Computed values

At the optB88-vdW//rev-vdW-DF2 level, orthorhombic PdSi (remark: counts from a falsely ferromagnetic state of an element) shows a ΔHf of -0.45 eV/atom. In experiments on it, the formation enthalpy is -57.8 kJ/mol, or -0.3 eV/atom.

According to RPBE on rescaled r²SCAN geometries, Nb2N in P-31m has a ΔHf of -0.82 eV/atom. In the lab, Nb2N (P-31m) shows a formation enthalpy of -255.6 kJ/mol (298.15 K, combustion bomb calorimetry).